According to r2SCAN, Sc2NiGe (space group P21/m) has a volume of 17.8 Å3/atom. According to r²SCAN+rVV10, monoclinic Cd2ZnTe3 (space group Cc, No. 9) has a volume of 32.3 Å3/atom. At the HSE06 level, orthorhombic Cd2GeO4 (space group Pnma, No. 62) shows a volume of 16.6 Å3/atom. According to r2SCAN, monoclinic Hf5TiC6 (space group C2/m, No. 12) has a volume of 12.1 Å3/atom. According to r2SCAN, monoclinic Li4Ca3Ge2N6 (space group C2/m, No. 12) has a volume of 11.8 Å3/atom. According to r2SCAN, cubic Na2Pd6B (space group Fm-3m, No. 225) has a volume of 15.1 Å3/atom. At the HSE06+D3 level, tetragonal AgZn2AlTe4 (space group I-42m, No. 121) shows a volume of 28.4 Å3/atom. According to r²SCAN+U+rVV10, Fe2O(BO3) warwickite (space group P2_1/c, No. 14) has a volume of 9.9 Å3/atom. Experiment gives Fe2O(BO3) (P21/c) a volume of 9.83 Å³/atom (diffraction). At the r²SCAN+rVV10 level, aluminate sodalite Ca4Al6O12S shows a volume of 15.9 Å3/atom. According to r2SCAN, orthorhombic VMnP (space group Pnma, No. 62) has a volume of 11.9 Å3/atom. According to r2SCAN, Ho3Tl4 (space group R-3) has a volume of 26.3 Å3/atom. According to HSE06, triclinic Ca2TiSnSi2O10 (space group P-1, No. 2) has a volume of 11.9 Å3/atom. According to rev-vdW-DF2, tetragonal AcIrI (space group P4/nmm, No. 129) has a volume of 31.2 Å3/atom. According to r²SCAN+rVV10, trigonal BiPtSbO6 (space group P-31c, No. 163) has a volume of 13.2 Å3/atom. According to PBEsol, tetragonal Tb2CoGa8 (space group P4/mmm, No. 123) has a volume of 17.4 Å3/atom. According to HSE06, tetragonal CaBi2Ta2O9 (space group I4/mmm, No. 139) has a volume of 13.3 Å3/atom. Experimentally, CaBi2Ta2O9 (Cmc21) has a volume of 13.21 Å³/atom (diffraction). At the r2SCAN level, hexagonal Zr3Nb2Si3 (space group P6_3/mcm, No. 193) shows a volume of 17.9 Å3/atom. According to r²SCAN+rVV10, monoclinic Na2MgSnS4 (space group P2/m, No. 10) has a volume of 20.0 Å3/atom. At the PBEsol level, B1 BaTe shows a volume of 41.8 Å3/atom. As measured, BaTe (Fm-3m) has a volume of 42.62 Å³/atom (diffraction). At the HSE06+D3 level, Mg6GeO8 (space group Fm-3m) shows a volume of 9.5 Å3/atom. According to r²SCAN+rVV10, CaIn7 (space group Fm-3m) has a volume of 25.6 Å3/atom. According to r2SCAN, rhombohedral Y2Zn15Ga2 (space group R-3m, No. 166) has a volume of 15.7 Å3/atom. According to HSE06, monoclinic Cu2HgSiTe3S (space group Cm, No. 8) has a volume of 25.9 Å3/atom. At the r²SCAN+rVV10 level, tetragonal KAgSe (space group P4/nmm, No. 129) shows a volume of 25.4 Å3/atom. Measurements on it find a volume of 25.84 Å³/atom (diffraction).